Calculated properties

Compound, Symmetry, Case, Method, Remark, Computed VBM–CBM gap [eV], expt.
trigonal AlBP2, No. 156, +1% uniaxial deformation along [11-20], DFT-LDA, -, 0.38, -
CaMoO4, Cmcm, -, evGW@r2SCAN, -, 7.05, "CaMoO4 (I41/a): band gap 4.76 eV (single crystal, optical absorption edge)"
trigonal TiMo3S2Se6, No. 156, -3% biaxial strain parallel to (0001), HSE06+D3(BJ), doubtful, 0.22, -
rock-salt PbSe, -, shear strain of +1.8% between the [001] and [110] directions, DFT-LDA, -, 0.15, "unstrained PbSe (Fm-3m): band gap 0.27 eV (powder, diffuse reflectance)"